Simulation summary

With r²SCAN+rVV10, we obtain for BaBiPd2Sb (P21/m, no. 11) an interband ε2 (3 eV) of 8.3 and an interband ε2 (5 eV) of 7.6.
Calculations on Ir7Sn6Y4 (Im-3m, no. 229) with DFT-r2SCAN yield an electrons per atom (filled shells, Y 4d) of 2.1, a band centre from the Fermi level (filled shells, Y 4d) of -3.01 eV, an electrons per atom (filled shells, Ir 5d) of 8.1, a band centre from the Fermi level (filled shells, Ir 5d) of -2.60 eV, an electrons per atom (filled shells, Sn 5s) of 1.3 and a band centre from the Fermi level (filled shells, Sn 5s) of -8.22 eV.
With r²SCAN shifted to the HSE06 gap, we obtain for La2GeTaN5 (Cmc21) a refractive index at 589 nm (along a) of 3.16, a refractive index at 589 nm (along b) of 2.91 and a refractive index at 589 nm (along c) of 2.88.
With DFT-HSE06, we obtain for Na2SrTa2O7 (I4/mmm) a calculated band gap of 3.61 eV.
Calculations on Co2Sc2Ta (Immm, no. 71) with DFT-r2SCAN yield a hydrostatic bulk modulus of 115 GPa.
With DFT-r2SCAN, we obtain for Ag3La2 (I4/mmm, no. 139) a mean Bader charge (La) of 1.34 e and a mean Bader charge (Ag) of -0.89 e.
With DFT-r2SCAN, we obtain for Cu2NiSc3Zn3 (P-62m, no. 189) a plasma frequency of 4.47 eV, a rms Fermi velocity of 4.02 ×10⁵ m/s, a resistivity times mean free path of 11.0 ×10⁻¹⁶ Ω m², a lowest plasma frequency of 3.88 eV, a highest plasma frequency of 5.46 eV and a resistivity times mean free path along best axis of 7.12 ×10⁻¹⁶ Ω m².
Calculations on Ho2CuB4O10 (P21/c) with DFT-r2SCAN yield a bulk modulus of 208 GPa.
With DFT-r2SCAN, we obtain for Na3Mg2SbS6 (C2/m) an energy above hull of 0.0 meV/atom, a cohesive energy of 3.44 eV/atom, a density of 2.97 g/cm³ and a formation energy with spin-orbit coupling of -1.196 eV/atom.
With DFT-r2SCAN, we obtain for AgErSn (P63mc, no. 186) a states at the Fermi level per eV per atom of its element (Er 5d) of 0.23, a states at the Fermi level per eV per atom of its element (Ag 4d) of 0.026, a states at the Fermi level per eV per atom of its element (Sn 5s) of 0.003 and a states at the Fermi level per eV per atom of its element (Sn 5p) of 0.077.
With DFT-r2SCAN, we obtain for Ca2GeRh3 (R-3m, no. 166) a resistivity times mean free path along worst axis of 17.7 ×10⁻¹⁶ Ω m².
Calculations on Br4Rb3Tl (I4/mmm, no. 139) with r²SCAN shifted to the HSE06 gap with spin–orbit coupling yield a refractive index at 589 nm (across c) of 1.83 and a refractive index at 589 nm (along c) of 1.80.
With DFT-r2SCAN, we obtain for IrRuY (Imma, no. 74) (remark: metallic, and in good metals electrons carry most of the heat) a bulk over shear modulus of 3.34, a longitudinal sound speed of 4.77 km/s, a transverse sound speed of 2.21 km/s, a mean sound speed of 2.49 km/s, a Debye temperature of 284 K and a minimum lattice thermal conductivity of 0.75 W/(m K).
With DFT-r2SCAN, we obtain for ordered SrIn0.5Al0.5 (Amm2, no. 38) an interband ε2 (3 eV) of 6.2 and an interband ε2 (5 eV) of 4.6.
Calculations on Au2InSc (P4/mmm, no. 123) with DFT-r2SCAN yield a resistivity times mean free path along worst axis of 14.7 ×10⁻¹⁶ Ω m².
Calculations on Sc4Ru2RhGa (R-3m) with DFT-r2SCAN yield an absorption of a small sphere in water (400 to 700 nm) of 17 μm²/μm³ and an absorption of a small sphere in water (700 to 1350 nm) of 5.4 μm²/μm³.
With DFT-r2SCAN, we obtain for indium antimonate (P21/c, no. 14) an electrons per atom (filled shells, In 5s) of 0.5, a band centre from the valence band top (filled shells, In 5s) of -4.73 eV, an electrons per atom (filled shells, In 5p) of 0.7, a band centre from the valence band top (filled shells, In 5p) of -2.95 eV, an electrons per atom (filled shells, Sb 5s) of 0.7 and a band centre from the valence band top (filled shells, Sb 5s) of -7.93 eV.
With DFT-r2SCAN, we obtain for CoGaLa (C2/m, no. 12) an elastic constant (C46) of 7.0 GPa.
With DFT-r2SCAN, we obtain for orthorhombic dimolybdenum carbide a plasma frequency of 4.53 eV, a rms Fermi velocity of 4.29 ×10⁵ m/s, a resistivity times mean free path of 11.1 ×10⁻¹⁶ Ω m², a lowest plasma frequency of 4.07 eV, a highest plasma frequency of 4.85 eV and a resistivity times mean free path along best axis of 9.64 ×10⁻¹⁶ Ω m².
With DFT-r2SCAN, we obtain for TaV5 (P63/mmc, no. 194) an interband ε2 (3 eV) of 20 and an interband ε2 (5 eV) of 14.
With DFT-r2SCAN, we obtain for barium bromate (C2/c, no. 15) an electron mass (at 7° from c) of 0.76 m_e, an electron mass (at 7° from the normal to the bc plane) of 1.9 m_e and an electron mass (along b) of 22 m_e.
With r²SCAN+rVV10, we obtain for Ba4Sb4Sn (P42/nmc, no. 137) a volume of 41.1 Å³ per atom.
Calculations on GaIn3IrSr (Pmma, no. 51) with DFT-r2SCAN yield a quadrupole coupling size (Ga) of 31.3 MHz and a highest NQR line (Ga) of 16.6 MHz.
With DFT-r2SCAN, we obtain for lutetium (R-3m, no. 166) a shear modulus of 34.0 GPa, a Young's modulus of 82.0 GPa, a Poisson ratio of 0.21, a density of 10 g/cm³, a hydrostatic bulk modulus of 46.4 GPa and a universal anisotropy index of 0.16. In experiments on Lu (P63/mmc), the shear modulus is 27.2 GPa (single crystal, Hill average of measured single-crystal constants), the Young's modulus is 68.6 GPa (CRC handbook value), the Poisson's ratio is 0.261 (polycrystal, 295 K) and the bulk modulus is 50 GPa. In experiments on Lu (α, hcp, P63/mmc), the density is 9.84 g/cm³ (293 K).